LiAgIn2SeS3 [P1] / LAK / calculated energy band gap 2.0 eV
HgIn4As4Te [R3m] / PBEsol / volume 29 Å³ per atom
MgSeO4 [Pmn21] / HSE06 / calculated minimum vertical band gap 5.659 eV / directional harmonic mean hole mass ⟨1/mh*⟩⁻¹ 2.313 m_e
AgScGeS4 [I-4] / HSE06 / min. optical phonon freq. at Γ (imag. as negative) 50.73 cm^-1
RbKScF5 [Pmmm] / PBEsol / min. optical phonon freq. at Γ (imag. as negative) -33.84 cm^-1 / average high-frequency dielectric constant 2.001 / n_avg (long-wavelength limit, mean over directions) 1.415
Ga3Al2AsSb4 [Imm2], +0.75% uniaxial strain along [010] / PET-OMat-S (machine-learned potential) / volume 29 Å³ per atom
MnGaGe [P4/nmm], (100) biaxial strain, ε = -3.6% / HSE06 / net magnetization 1.2 Bohr magnetons per atom [expt.: unstrained MnGaGe (P4/nmm): saturation moment per atom = 0.5533 μB (4.2 K, saturation magnetization)]
CsLiSeO4 [F-43m] / AM05 / min. optical phonon freq. at Γ (imag. as negative) -76.30 cm^-1 / average high-frequency dielectric constant 2.388 / n_avg (long-wavelength limit, mean over directions) 1.545 / ne − no 0.000
Cs2KRbCa4Sb4 [I4mm] / PET-OMat-S (machine-learned potential) / transverse elastic wave velocity in the polycrystal 1.585 km s⁻¹ / Debye temperature from elastic constants 150.8 K
GaAlAs2 [R3m] / PET-OMat-S (machine-learned potential) (remark: without LO-TO splitting) / highest optical phonon frequency at Γ 360 cm^-1
CaCdAl8O14 [C2], -0.75% strain applied along the [010] axis / PET-OMat-S (machine-learned potential) / strain energy 0.345 meV/atom / axial stress under uniaxial loading (tensile positive) -1.191 GPa
ordered Hg0.5Mg0.5Se [P3m1] / PBEsol (remark: without LO-TO splitting) / highest optical phonon frequency at Γ 289 cm^-1
Hg3Te2F2 [I213] / MS1 / calculated energy band gap 1.5 eV
In4NP3 [R3m] / LDA / calculated energy band gap 0.0 eV
MgGeO3 ilmenite / PBEsol / bulk modulus K 178 GPa [expt.: bulk modulus = 195 GPa (ilmenite, powder, isothermal, diamond anvil cell XRD)]
Ru4Al3Sn [Pmmm] / HISS+SOC (remark: doubtful: the k-mesh, or the interpolation on it, may be too coarse) / density of states within about 0.2 eV of the Fermi energy 0.345 states/eV per atom
1T-SnSe2 / rVV10 (remark: doubtful: the gap is so narrow that the bands may be crossed or inverted) / calculated minimum vertical band gap 0.324 eV [expt.: smallest direct gap = 1.97 eV (CdI2 type, single crystal, 77 K, allowed direct transitions, optical absorption edge)]
W3VCN [Imm2], (010) biaxial strain, ε = +3% / HSE06 / volume 12 Å³ per atom
ZrNiSi [P63mc] / AM05 / density of states within about 0.2 eV of the Fermi energy 0.261 states/eV per atom
Sc2Au2CuAg [I4/mmm] / LDA / density of states within about 0.4 eV of the Fermi energy 0.380 states/eV per atom
WB2 [R-3m] / HSE06 (remark: without LO-TO splitting) / highest optical phonon frequency at Γ 932 cm^-1
ZnIn2SnN4 [I-4] / r²SCAN / formation enthalpy -0.1 eV per atom
TiFe2Sn [Fm-3m], lattice parameters set to TiRu2Sn values / r²SCAN (remark: doubtful) / net magnetization 0.9 Bohr magnetons per atom
Cs2SrPbCl6 [Fm-3m] / DD-RSH-CAM / calculated minimum vertical band gap 6.813 eV